According to r²SCAN+SOC, the (11-20) surface of ScTaC2 (R-3m) (4.8 Å film) (remark: doubtful: it includes the strain energy of another functional's geometry) has a surface energy of 3.59 J/m². At the r2SCAN level, the (110) surface of Ti2HfCN2 (I4/mmm) (4.4 Å film) shows a DOS near EF (about ±0.2 eV) of 0.461 states/eV per atom. According to LDA, TiSnSrBaO6 (Pmmm, no. 47) (remark: doubtful: it includes the strain energy of another functional's geometry) has an excess enthalpy over a mechanical mixture of P4/mmm Ba2SnTiO6 and P4/mmm Sr2SnTiO6 of 2.224 meV per atom. According to HSEsol, a 2D sheet of β-ZrNCl (3 layers) has a theoretical bandgap energy of 2.77 eV. Experiment gives bulk ZrNCl (R-3m) a band gap of 3.0 eV.